Calculated properties

According to DFT (r2SCAN), AsBrSr2 (R-3m) (+3.6% biaxial strain in the (0001) plane) (remark: without LO-TO splitting) has a highest phonon wavenumber at q = 0 (without LO–TO splitting) of 146 cm^-1.

At the B3PW91 level, As2BRb3 (C2/c) (+3.6% shear strain between [001] and [010]) shows a calculated minimum direct band gap of 2.894 eV.

According to DFT (LDA), CrMoV2 (Fm-3m) has a bulk modulus of 257 GPa.

According to PET-OMAD-S (machine-learned potential), GeMgN2 (R-3m) (+1.5% biaxial strain in the (10-10) plane) has an energy difference ΔE with respect to the unstrained lattice of 5.641 meV/atom and a mean in-plane stress σ∥ (positive = tensile) of 6.323 GPa.

At the MVS level, Ca5O6V (C2/m) (+2% uniaxial strain along [010]) (remark: not the ground state) shows a magnetic moment of 0.25 Bohr magnetons per atom.

According to DFT (PBEsol), SiTe2 (I-42d) (-1.6% uniaxial strain along [001]) has a calculated band-gap energy of 0.75 eV.

At the rVV10 level, AsCaIMg (R-3m) shows a cell volume per atom of 29.7 Å^3/atom.

At the hybrid DFT (HSE06) level, Heusler Co2FeSn (Fm-3m) shows a calculated band-gap energy of 0.00 eV.

At the r2SCAN+D3(BJ) level, Ba2Br2MgS2 (I4/mmm) (remark: doubtful: it includes the strain energy of another functional's geometry) shows a formation energy of -2.38 eV/atom.

According to DFT (LDA), Cu2FePd (P4mm) (+1% uniaxial strain along [100]) has a magnetic moment of 0.74 Bohr magnetons per atom.

At the PET-OMat-S (machine-learned potential) level, MnSnSr (P4/nmm) (remark: not the ground state) shows a cell volume per atom of 28.4 Å^3/atom. In the lab, it shows a volume of 27.89 Å³/atom (diffraction).

At the hybrid DFT (HSE06) level, AsSr4 (Pm-3m) (remark: doubtful: the average over energy may be far from the value at the Fermi level itself, and can even change the other way) shows a N(E) within ~0.2 eV of EF of 1.091 states/eV per atom.

According to HSE06+BSE, AgF6GaSn (P312) has an Eb^exc of the direct-exciton ground state of 1.777 eV.

According to MVS, Sr2Y2LiAgSe6 (Amm2) has a calculated band-gap energy of 2.10 eV.

According to DFT (r2SCAN), GaRhRuZr (F-43m) (+2.25% shear strain between [110] and [001]) has a ⟨dNN⟩ of 2.681 Å, a d_min(Zr–first shell) of 2.688 Å and a longest Zr bond length in the first coordination shell of 2.738 Å.

According to PET-OMat-S (machine-learned potential), CaCuGaY (F-43m) has a cell volume per atom of 22.6 Å^3/atom.